tetragonal Ge2SiP4 (space group P-42m) was studied in r2SCAN+rVV10, where its V/N equals 20 A^3/atom.

Within r2SCANh, Cr2SiO4 (space group Fddd) is found to have a V/N of 11 A^3/atom. In the lab, it shows a volume of 10.89 Å³/atom (diffraction).

rhombohedral Rh2Fe3 (space group R-3m) was studied in r2SCAN, where its V/N equals 13 A^3/atom.

Within r2SCAN, orthorhombic MoNbTi2 (space group Imm2) is found to have a V/N of 17 A^3/atom.

Within r2SCAN, triclinic ZrGaO4 (space group P1) is found to have a V/N of 12 A^3/atom.

hexagonal CuVSi (space group P-62m) was studied in r2SCAN, where its V/N equals 13 A^3/atom.

triclinic Al13Mn2 (space group P-1) was studied in r2SCAN, where its V/N equals 16 A^3/atom.

Within r2SCAN+U+rVV10, orthorhombic MoOsScZnBa4O12 (space group Pmmn) is found to have a V/N of 13 A^3/atom.

Sc2GaTiO6 (space group R-3) was studied in HSE06, where its V/N equals 13 A^3/atom.

Within HSE06, monoclinic Al4MnO8 (space group P21/c) is found to have a V/N of 9 A^3/atom.

Within r2SCAN, SrCaAu2As2 (space group P-3m1) is found to have a V/N of 24 A^3/atom.

Within r2SCAN, cubic LuLa3O6 (space group Ia-3) is found to have a V/N of 17 A^3/atom.

PtIn2Te5 (space group R-3m) was studied in HSE06+D3, where its V/N equals 26 A^3/atom.

Within r2SCAN+rVV10, monoclinic ZrSe4 (space group P21) is found to have a V/N of 24 A^3/atom.

Within r2SCAN+rVV10, orthorhombic MoYSbO7 (space group P212121) is found to have a V/N of 13 A^3/atom.

Within r2SCAN, trigonal Mn2NaP2 (space group P-3m1) is found to have a V/N of 19 A^3/atom.

Cu3Ge (space group P63/mmc) was studied in r2SCAN, where its V/N equals 12 A^3/atom.

monoclinic WNiCu2S6 (space group P21) was studied in r2SCAN+rVV10, where its V/N equals 17 A^3/atom.

Within r2SCAN, Ba3Sc2N4 (space group Pnna) is found to have a V/N of 20 A^3/atom.

Sr2AlS3 (space group C2/m) was studied in r2SCAN, where its V/N equals 27 A^3/atom.

TiCu4As2P2 (space group I4/mmm) was studied in r2SCAN+rVV10, where its V/N equals 15 A^3/atom.

monoclinic RuCu5O4 (space group C2/m) was studied in r2SCAN, where its V/N equals 12 A^3/atom.

rhombohedral LaLi6As3 (space group R3m) was studied in r2SCAN, where its V/N equals 19 A^3/atom.

orthorhombic ZrSrNSF (space group Amm2) was studied in r2SCAN, where its V/N equals 19 A^3/atom.

Within r2SCAN+U, monoclinic VCo2O5 (space group C2/m) is found to have a V/N of 13 A^3/atom.

Within r2SCAN+rVV10, monoclinic WScAs3 (space group C2/m) is found to have a V/N of 19 A^3/atom.

rhombohedral CrBF6 (space group R3m) was studied in r2SCAN+U, where its V/N equals 14 A^3/atom.

Within r2SCAN, rhombohedral AlRh5V2Mg2 (space group R-3m) is found to have a V/N of 14 A^3/atom.

Within r2SCAN+rVV10, monoclinic Pt3TiSb5 (space group P21) is found to have a V/N of 22 A^3/atom.

monoclinic V3TaO8 (space group C2) was studied in r2SCAN+U, where its V/N equals 10 A^3/atom.

trigonal Tc4Li2O9 (space group P-3c1) was studied in r2SCAN, where its V/N equals 11 A^3/atom.

Within r2SCAN, trigonal Nb3C (space group P-31m) is found to have a V/N of 16 A^3/atom.